Compound	Space group	Theory	Static permittivity	lab value
ScNaF₄	No. 9	r2SCAN meta-GGA	8.9	-
Al₂CaTe₄	No. 82	r2SCAN+rVV10	11.1	-
CdS₂C₂N₂	No. 12	r2SCAN+D4	9.5	-
TaAgO₃	No. 2	r2SCAN meta-GGA	21.0	TaAgO3 (R3c): static permittivity = 150 (powder, dielectric measurement at 1 MHz)
W₄LuNa₅O₁₆	No. 88	r2SCAN meta-GGA	7.4	-
LiCaP	P63/mmc	r2SCAN+rVV10	28.8	-
InAl2As3	Imm2	r2SCAN+rVV10	11.5	-
Lu₂S₂BrCl	No. 25	r2SCAN+D4	9.6	-
CaS₂C₂N₂	No. 12	r2SCAN+rVV10	10.7	-
NaSbP2Se6	P21	r2SCAN+rVV10	16.6	-
SrSeO3	P21/m	r2SCAN+rVV10	10.3	-
NaLi₃B₄F₁₆	No. 10	r2SCAN meta-GGA	5.9	-
Ga₂MgTe₄	No. 82	r2SCAN meta-GGA	10.2	-
LiSc(CN2)2	C2/m	r2SCAN meta-GGA	13.0	-
TlInS2	Fd-3m	r2SCAN+rVV10	29.5	TlInS2 (C2/c): static permittivity = 16 (single crystal, along c, approximate, weakly dependent on temperature and frequency)
ScCa₂SbO₆	No. 146	r2SCAN meta-GGA	20.6	-